Calculated properties

Calculations on a 2D sheet of Nb2MoReSeS7 with GFN1-xTB (tight binding) yield a mean density of states in a window of roughly ±0.2 eV centred on E_F of 0.473 states/eV per atom.
Calculations on L12 AgAu3 in Pm-3m with BLYP yield an atomic volume of 19.7 Å³ per atom.
As measured, VNb (alloy, Im-3m) has a bulk modulus of 153.8 GPa (from elastic constants measured by in-situ neutron diffraction). Calculations on VNb in P21/m with vdW-DF yield a bulk modulus B_0 of 163 GPa.
Calculations on HfZrCN in P2/m (-1.5% [001] uniaxial strain) with optB86b-vdW yield a calculated E_g of 0.00 eV.
Calculations on HfZrO4 in Pc with PBEsol yield a cell parameter a of 5.027 Å, a b of 5.230 Å, a unit cell dimension c of 5.048 Å, a volumetric mass density of 8.351 g/cm^3, an average nearest-neighbor distance of 2.060 Å and a β angle of the conventional unit cell of 90.37 °.
Calculations on a sheet of GeSSe (-1.5% biaxial strain in its plane) with PBE (remark: without LO-TO splitting) yield a maximum zone-center phonon frequency (no LO-TO splitting) of 359 cm-1.
With LDA, we obtain for NiSi2 in Fm-3m (+1.2% biaxial strain in the (001) plane) a mean density of states in a window of roughly ±0.2 eV centred on E_F of 0.293 states/eV per atom, an average band velocity magnitude at E_F of 6.715 10⁵ m/s, an E_strained − E_unstrained of 1.551 meV/atom and an average in-plane stress (tensile positive) of 1.785 GPa.
With PBE, we obtain for Y2CoSn8 in P4/mmm an atomic volume of 24.7 Å³ per atom.
Calculations on HgZnS2 in P3m1 (+2% biaxial strain parallel to (11-20), zero out-of-plane strain) with PET-OMat-S (machine-learned potential) yield an E_strained − E_unstrained of 7.668 meV/atom and an average in-plane stress (tensile positive) of 2.503 GPa.
Calculations on GdCuSb2 in P4/nmm (-1% biaxial strain in the (100) plane) with CHGNet 0.3.0 (machine-learned potential) yield an atomic volume of 23.1 Å³ per atom.
With PBEsol, we obtain for Ca2Mg2OF6 in Pmmn (-2% biaxial strain in the (001) plane) an E_strained − E_unstrained of 5.890 meV/atom and an average in-plane stress (tensile positive) of -3.446 GPa.
Calculations on Ti2TaWN4 in P3m1 (+1.5% biaxial strain in the (0001) plane) with PBEsol yield an atomic volume of 10.2 Å³ per atom.